Computed values

| Compound | Space group | Method | Remark | Result | observed |
|---|---|---|---|---|---|
| AgMnCl4 | R-3, rhombohedral | r2SCAN+U | - | largest atomic moment 3.92 μB; magnetisation 0.32 T; lead of parallel spins over the best other order 17.9 meV per magnetic atom | - |
| Co4N | P-3m1, trigonal | r²SCAN | - | largest atomic moment 1.99 μB; magnetisation 0.00 T; size of the spin polarisation at Fermi level 0.0 %; lead of parallel spins over the best other order -29 meV per magnetic atom | Co4N (Pm-3m): ordered moment 1.75 μB (film, for Co, 17 K, polarised neutron reflectivity at 0.5 T) |
| CsFeZnP2 | I-4m2, tetragonal | r²SCAN | - | largest atomic moment 3.18 μB; magnetisation 0.00 T; lead of parallel spins over the best other order -471 meV per magnetic atom | - |
| CaScMoO4 | Imma, orthorhombic | HSE06 | - | largest atomic moment 1.68 μB; magnetisation 0.00 T; lead of parallel spins over the best other order -60 meV per magnetic atom | - |
| cubic perovskite TlMnCl3 | Pm-3m, cubic | r2SCAN+U | - | largest atomic moment 4.45 μB; magnetisation 0.00 T; lead of parallel spins over the best other order -43 meV per magnetic atom | TlMnCl3 (phase not stated): ordered moment 4.7 μB (for Mn, 4.2 K, neutron diffraction) |
| CuVO3 | Cmcm | r²SCAN | - | largest atomic moment 0.71 μB; magnetisation 0.34 T | - |
| EuInBS4 | I-4, tetragonal | r2SCAN+rVV10 | the magnetic order is undecided | largest atomic moment 6.83 μB; magnetisation 0.56 T; lead of parallel spins over the best other order 0.0 meV per magnetic atom | - |
| Mn3Ni2PdAs3 | Amm2, orthorhombic | r²SCAN | - | largest atomic moment 3.92 μB; magnetisation 0.00 T; size of the spin polarisation at Fermi level 0.0 %; lead of parallel spins over the best other order -5 meV per magnetic atom | - |
| Ce2ScSi2 | P4/mbm, tetragonal | PBE | - | largest atomic moment 0.51 μB; magnetisation 0.14 T; size of the spin polarisation at Fermi level 59 %; lead of parallel spins over the best other order 6 meV per magnetic atom | - |
| YFeWO6 | Pna2_1, orthorhombic | r2SCAN+U | - | largest atomic moment 3.96 μB; magnetisation 0.00 T; lead of parallel spins over the best other order -13 meV per magnetic atom | - |
| RbIrF6 | R-3m, rhombohedral | r²SCAN | - | largest atomic moment 0.91 μB; magnetisation 0.00 T | - |
| MnVO3 | Cc, monoclinic | r2SCAN+U | - | largest atomic moment 4.06 μB; magnetisation 0.00 T; lead of parallel spins over the best other order -8 meV per magnetic atom | - |
| CuMn(TeO3)2 | P21/c | r²SCAN | - | largest atomic moment 4.02 μB; magnetisation 0.00 T; lead of parallel spins over the best other order -56 meV per magnetic atom | - |
| Cr3Ru5As4 | Pm, monoclinic | PBE | - | largest atomic moment 2.84 μB; magnetisation 0.14 T; size of the spin polarisation at Fermi level 71 %; lead of parallel spins over the best other order -113 meV per magnetic atom | - |
| Fe3Co3AsP2 | Imm2, orthorhombic | r²SCAN | - | largest atomic moment 3.01 μB; magnetisation 1.19 T; size of the spin polarisation at Fermi level 100 %; lead of parallel spins over the best other order 77 meV per magnetic atom | - |
| LiCu3Fe4O12 | Im-3, cubic | r²SCAN | - | largest atomic moment 2.89 μB; magnetisation 0.78 T; size of the spin polarisation at Fermi level 20 % | - |
| Sr3TiVO7 | I4mm, tetragonal | r2SCAN+U | - | largest atomic moment 0.76 μB; magnetisation 0.00 T; lead of parallel spins over the best other order -63 meV per magnetic atom | - |
| antifluorite K2ReBr6 | Fm-3m, cubic | r²SCAN | - | largest atomic moment 1.98 μB; magnetisation 0.00 T; lead of parallel spins over the best other order -17 meV per magnetic atom | - |
| LaMn3Cr4O12 | Im-3, cubic | r²SCAN | - | largest atomic moment 3.29 μB; magnetisation 0.00 T; lead of parallel spins over the best other order -18 meV per magnetic atom | - |
| EuHfN2 | Fd-3m, cubic | r²SCAN | - | largest atomic moment 6.45 μB; magnetisation 1.44 T; size of the spin polarisation at Fermi level 79 %; lead of parallel spins over the best other order 15 meV per magnetic atom | - |
| Rb2Mn7Se8 | C2, monoclinic | r2SCAN+rVV10 | - | largest atomic moment 4.12 μB; magnetisation 0.12 T; lead of parallel spins over the best other order -355 meV per magnetic atom | - |
| GaCrV2O6 | R3, rhombohedral | r2SCAN+U | - | largest atomic moment 2.43 μB; magnetisation 0.00 T; lead of parallel spins over the best other order -21 meV per magnetic atom | - |
| YCrB4 | Cmmm, orthorhombic | r²SCAN | - | largest atomic moment 1.68 μB; magnetisation 0.00 T; size of the spin polarisation at Fermi level 0.0 %; lead of parallel spins over the best other order -235 meV per magnetic atom | - |
| LiCoO2 | P-1 | r²SCAN | - | largest atomic moment 2.64 μB; magnetisation 0.29 T; lead of parallel spins over the best other order 9 meV per magnetic atom | - |
| CrTiS2 | P6_3/mmc, hexagonal | r²SCAN | - | largest atomic moment 3.30 μB; magnetisation 0.00 T; size of the spin polarisation at Fermi level 0.0 %; lead of parallel spins over the best other order -36.9 meV per magnetic atom | - |
| Ag2FeGeSe4 | Pc | r²SCAN | - | largest atomic moment 3.30 μB; magnetisation 0.00 T; lead of parallel spins over the best other order -9 meV per magnetic atom | - |
| CuPt3O6 | Cmmm, orthorhombic | HSE06+D3 | - | largest atomic moment 0.78 μB; magnetisation 0.11 T; lead of parallel spins over the best other order -1 meV per magnetic atom | - |
| SrCrSb | Pnma | r²SCAN | - | largest atomic moment 4.02 μB; magnetisation 0.00 T; lead of parallel spins over the best other order -108 meV per magnetic atom | - |
| MnCrO4 | I4_1md, tetragonal | r²SCAN | - | largest atomic moment 2.53 μB; magnetisation 1.04 T; size of the spin polarisation at Fermi level 100 % | Mn0.5Cr0.5O2 (alloy, orthorhombically distorted rutile, CaCl2 type, Pnnm): saturation moment per atom 0.107 μB |
| Li4Co3Cr2O10 | R-3m, rhombohedral | r²SCAN | - | largest atomic moment 2.05 μB; magnetisation 0.36 T; size of the spin polarisation at Fermi level 100 %; lead of parallel spins over the best other order 78 meV per magnetic atom | - |
| NaMgMoF6 | P4_2nm, tetragonal | r2SCAN+U | the magnetic order is undecided | largest atomic moment 1.77 μB; magnetisation 0.31 T; lead of parallel spins over the best other order 0.0 meV per magnetic atom | - |
| K3Ni3MnO8 | C2/m, monoclinic | r2SCAN+U | the magnetic order is undecided | largest atomic moment 2.65 μB; magnetisation 0.26 T; lead of parallel spins over the best other order -17 meV per magnetic atom | - |